Calculated properties

AgCuSe (P63/mmc), in the NaCuSe lattice
functional: LDA
calculated bandgap energy: 0.0 eV

SrCaAgMg (P21/m)
functional: r2SCAN
DOS within ~0.4 eV of E_F: 0.665 states/eV per atom
E − E(Pm ordering): -26.79 meV per atom

Te3P4 (R-3m)
functional: BEEF-vdW
remark: doubtful: it includes the strain energy of another functional's geometry
ΔE_f: 0.3 eV per atom

Ti4IrNi3 (R-3m), (0001)-plane biaxial strain: +1.6%
functional: SOGGA
DOS within ~0.2 eV of E_F: 1.252 states/eV per atom
strain-induced change in total energy: 5.290 meV per atom
average in-plane stress (tensile positive): 4.313 GPa

Ca3Sc3Sn2TaO14 (P321)
functional: HSE06
calculated bandgap energy: 4.7 eV

S (Pm-3m)
functional: LDA
compression modulus: 102 GPa
measured: S (orthorhombic, Fddd): bulk modulus 7.61 GPa

Pd4Co5 (I4/mmm), NM calculation
functional: MS-PBEl
atomic volume: 12 Å^3/atom

In2B4P3Sb3 (P3m1)
functional: PET-OMAD-S (machine-learned potential)
shear modulus (VRH average): 14.69 GPa
Hill Young's modulus E_H: 41.29 GPa
elastic stiffness coefficient c11: 122.4 GPa
elastic stiffness coefficient c12: 42.27 GPa
elastic stiffness coefficient c13: 46.47 GPa
elastic stiffness coefficient c33: 138.5 GPa

BaSbO3 (C2/m)
functional: r2SCAN
atomic volume: 15 Å^3/atom

YbPd3B2 (P6/mmm)
functional: TPSS
DOS within ~0.2 eV of E_F: 0.379 states/eV per atom

PtTi4Al5 (P4/m), +2.4% axial strain along [001] at fixed cross-section
functional: BLYP
DOS within ~0.2 eV of E_F: 0.622 states/eV per atom

C14H12Br4 (P-1), under 1.5 GPa
functional: r²SCAN+D3(BJ)-ATM
electron effective mass m*: 0.90 m0

N (C2221), at 1 GPa
functional: r²SCAN+D3(BJ)
median optical transition energy E_med: 11.67 eV

Ce2O2S (P-3m1), (0001)-plane biaxial strain: +1%
functional: PBEsol
remark: doubtful: the smearing may have much effect on the result
magnetization M: 0.4 Bohr magnetons per atom

HoLa2O4Cl (P4/mmm)
functional: SevenNet-0 (machine-learned potential)
elastic stiffness coefficient c11: 134.4 GPa
elastic stiffness coefficient c12: 54.33 GPa
elastic stiffness coefficient c13: 24.68 GPa
elastic stiffness coefficient c33: 98.39 GPa
elastic stiffness coefficient c44: -3.03 GPa

C10H8ClNO2S (P-1)
functional: rVV10
ΔE_f: -0.1 eV per atom

Ti2V4Pd3 (Fmm2)
functional: HSE06
calculated bandgap energy: 0.0 eV

GaTaO4 (Pnc2)
functional: r2SCAN
calculated bandgap energy: 3.9 eV
measured: GaTaO4 (P2/c): band gap 4.61 eV (powder, diffuse reflectance)

Hf2WPt (P4/mmm)
functional: r2SCAN
θ_D^el: 259.1 K

D019 Ti3In, -0.5% [1-100] uniaxial strain
functional: SevenNet-l3i5 (machine-learned potential)
strain-induced change in total energy: 0.060 meV per atom
tension-positive uniaxial stress: -0.232 GPa

Pd3Au3In2 (Pmmm), -1% [001] uniaxial strain
functional: PBEsol
atomic volume: 17 Å^3/atom

HfZr2Co9 (R-3m), (0001)-plane biaxial strain: -1%
functional: r2SCAN
out-of-plane strain ε_⊥ for the (0001) orientation: 0.728 %

Zr5Pt3 (P-4m2)
functional: r2SCAN
atomic volume: 19 Å^3/atom

1:2 ordered perovskite Ba3MgTa2O9, under 6 GPa
functional: HISS
calculated bandgap energy: 5.8 eV

Sr3Ta2TiO9 (P-3m1), -2.4% axial strain along [11-20] at fixed cross-section
functional: HSE06
calculated bandgap energy: 0.0 eV

Sn2Te3 (P1)
functional: sX-LDA
calculated bandgap energy: 0.4 eV

NiPdSn8 (C222)
functional: r2SCAN
density: 7.888 g cm⁻³
⟨d_NN⟩: 2.720 angstrom
cell parameter a: 6.371 angstrom
lattice parameter b: 11.57 angstrom
c lattice constant: 6.368 angstrom
⟨d⟩ from the Pd site to its 8 NNs: 2.808 angstrom

trigonal Se, [11-20], [0001] shear strain component = +3%
functional: rev-vdW-DF2
remark: doubtful: it relaxed to a cell whose proportions differ from the given one's by over 8%
electron effective mass m*: 0.10 m0

Zr2Hf2PtSe10 (P3m1), +1.5% [11-20] uniaxial strain
functional: r²SCAN+rVV10
cell parameter a: 3.761 angstrom
c lattice constant: 30.17 angstrom
density: 6.785 g cm⁻³
⟨d_NN⟩: 2.642 angstrom
minimum first-shell coordination distance d_min of Se: 2.519 angstrom
longest Se–neighbour distance in the first coordination sphere: 2.697 angstrom

Mn2Rh3Ge (P-3m1), under 9 GPa
functional: PBEsol
atomic volume: 13 Å^3/atom

MnB4 (Pnnm), (100)-plane biaxial strain: +2%
functional: MS0
DOS within ~0.2 eV of E_F: 0.096 states/eV per atom
spin polarization P close to the Fermi level: -14.77 %
largest local magnetic moment (spin contribution): 0.656 μ_B

Cl (Pbca), under 6 GPa
functional: optB86b-vdW
calculated minimum vertical band gap: 1.940 eV